{"compound": "SnGe₄C", "space_group": "P3m1, #156", "method": "PBEsol", "remark": "without LO-TO splitting", "highest zone-center phonon frequency [cm⁻¹]": 615}
{"compound": "Ag₂ZnSnS₂Se₂", "space_group": "Fmm2, #42", "method": "PET-OMat-S (machine-learned potential)", "remark": "without LO-TO splitting", "highest zone-center phonon frequency [cm⁻¹]": 292}
{"compound": "Pd10ZnHg", "space_group": "C2/m", "method": "r2SCAN", "remark": "without LO-TO splitting", "highest zone-center phonon frequency [cm⁻¹]": 214}
{"compound": "RhGaS", "space_group": "Pmn21", "system": "+1% uniaxial strain along [010]", "method": "HSE06", "remark": "without LO-TO splitting", "highest zone-center phonon frequency [cm⁻¹]": 419}
{"compound": "NaLiRaSnSe4", "space_group": "I-4", "system": "+3.6% uniaxial strain along [001], other dimensions held", "method": "PBEsol", "remark": "without LO-TO splitting", "highest zone-center phonon frequency [cm⁻¹]": 326}
{"compound": "beryllium telluride", "space_group": "F4̄3m, #216", "system": "uniaxial strain ε = -1.5% along [110]", "method": "PBEsol", "remark": "without LO-TO splitting", "highest zone-center phonon frequency [cm⁻¹]": 482, "measured": "BeTe (F-43m): highest zone-centre phonon 461 cm⁻¹ (film, Raman scattering)"}
{"compound": "full-Heusler TiFe2Ge", "space_group": "Fm-3m", "method": "PBEsol", "remark": "without LO-TO splitting", "highest zone-center phonon frequency [cm⁻¹]": 301}
{"compound": "SrRhGa", "space_group": "P4/nmm, #129", "system": "(001) biaxial strain, ε = +0.75%", "method": "MACE-MPA-0 (machine-learned potential)", "remark": "without LO-TO splitting", "highest zone-center phonon frequency [cm⁻¹]": 206}
{"compound": "lithium niobite", "space_group": "P6₃/mmc, #194", "system": "(101̄0) biaxial strain, ε = +1%", "method": "SOGGA", "remark": "without LO-TO splitting", "highest zone-center phonon frequency [cm⁻¹]": 700}
{"compound": "Ag₂Au", "space_group": "I4/mmm, #139", "system": "(001) biaxial strain, ε = +1%", "method": "MACE-MPA-0 (machine-learned potential)", "remark": "without LO-TO splitting", "highest zone-center phonon frequency [cm⁻¹]": 134}
{"compound": "Ir₂InAl", "space_group": "P4/mmm, #123", "method": "HSE06", "remark": "without LO-TO splitting", "highest zone-center phonon frequency [cm⁻¹]": 370}
{"compound": "Pt₅GaP", "space_group": "P4/mmm, #123", "system": "-4.5% strain along [110], no Poisson relaxation", "method": "PBEsol", "remark": "without LO-TO splitting", "highest zone-center phonon frequency [cm⁻¹]": 401}
{"compound": "BNbO₄", "space_group": "F4̄3m, #216", "system": "(001) biaxial strain, ε = +2%", "method": "r²SCAN+D3(BJ)", "remark": "without LO-TO splitting", "highest zone-center phonon frequency [cm⁻¹]": 1120}
{"compound": "trigonal dilithium hexafluorozirconate", "method": "r²SCAN+D3(BJ)-ATM", "remark": "without LO-TO splitting", "highest zone-center phonon frequency [cm⁻¹]": 583}
{"compound": "GeSn₂SiO₈", "space_group": "Cmm2, #35", "method": "r2SCAN", "remark": "without LO-TO splitting", "highest zone-center phonon frequency [cm⁻¹]": 844}
{"compound": "Rh₄Pt", "space_group": "I4/m, #87", "method": "HSE06", "remark": "without LO-TO splitting", "highest zone-center phonon frequency [cm⁻¹]": 213}
{"compound": "ZnHOF", "space_group": "R3m, #160", "system": "starting from the R3m structure", "method": "r2SCAN", "remark": "without LO-TO splitting", "highest zone-center phonon frequency [cm⁻¹]": 3468}
{"compound": "Ge₂SiN₄", "space_group": "Imma, #74", "system": "(001) biaxial strain, ε = -0.75%", "method": "PBEsol", "remark": "without LO-TO splitting", "highest zone-center phonon frequency [cm⁻¹]": 885}
{"compound": "YCoNiB₂", "space_group": "I4̄m2, #119", "method": "HSE06", "remark": "without LO-TO splitting", "highest zone-center phonon frequency [cm⁻¹]": 565}
{"compound": "MgLu₂SnO₆", "space_group": "R3̄, #148", "method": "r²SCAN+D3(BJ)", "remark": "without LO-TO splitting", "highest zone-center phonon frequency [cm⁻¹]": 678}
{"compound": "TiPtSi", "space_group": "F4̄3m, #216", "method": "PET-OMAD-S (machine-learned potential)", "remark": "without LO-TO splitting", "highest zone-center phonon frequency [cm⁻¹]": 301}
{"compound": "Ti₄Cr", "space_group": "I4/m, #87", "system": "(001) biaxial strain, ε = -1.5%", "method": "HSE06", "remark": "without LO-TO splitting", "highest zone-center phonon frequency [cm⁻¹]": 305}
{"compound": "WCu2", "space_group": "I4/mmm", "method": "HSE06", "remark": "without LO-TO splitting", "highest zone-center phonon frequency [cm⁻¹]": 231}
{"compound": "Na₃Br₂Cl", "space_group": "Cmcm, #63", "method": "PBEsol", "remark": "without LO-TO splitting", "highest zone-center phonon frequency [cm⁻¹]": 226}
{"compound": "ZrMoRu", "space_group": "I4mm, #107", "method": "PET-OMat-S (machine-learned potential)", "remark": "without LO-TO splitting", "highest zone-center phonon frequency [cm⁻¹]": 218}
{"compound": "Y₃GaO₆", "space_group": "Cmc2₁, #36", "system": "8 GPa", "method": "HSE06", "remark": "without LO-TO splitting", "highest zone-center phonon frequency [cm⁻¹]": 710}
{"compound": "Mg2CdNi3Zn2", "space_group": "Immm", "system": "on the lattice of Mg2CdPd3Zn2", "method": "HSE06", "remark": "without LO-TO splitting", "highest zone-center phonon frequency [cm⁻¹]": 249}
{"compound": "Ag₂CdSnSe₄", "space_group": "I4̄2m, #121", "method": "optB88-vdW", "remark": "without LO-TO splitting", "highest zone-center phonon frequency [cm⁻¹]": 206}
{"compound": "TiAg", "space_group": "Pmma, #51", "system": "(010) biaxial strain, ε = +2.4%", "method": "HSE06", "remark": "without LO-TO splitting", "highest zone-center phonon frequency [cm⁻¹]": 196}
{"compound": "Ge₄Se₃S", "space_group": "Cm, #8", "method": "PBEsol", "remark": "without LO-TO splitting", "highest zone-center phonon frequency [cm⁻¹]": 311}
{"compound": "YHfB₄", "space_group": "Immm, #71", "method": "SevenNet-0 (machine-learned potential)", "remark": "without LO-TO splitting", "highest zone-center phonon frequency [cm⁻¹]": 677}
{"compound": "Ba₂TlAlO₅", "space_group": "Imma, #74", "method": "PBEsol", "remark": "without LO-TO splitting", "highest zone-center phonon frequency [cm⁻¹]": 768}